DFT results

DFT (LDA) predicts that LaSbTe [P4/nmm] has a shear modulus of 33 GPa and a Young's modulus of 85 GPa.

DFT (r2SCAN) predicts that BaRuO$_3$ [Cmcm] has a volume of 14 Å³/atom. Experimentally, BaRuO3 (R-3m) has a volume of 13.78 Å³/atom (diffraction).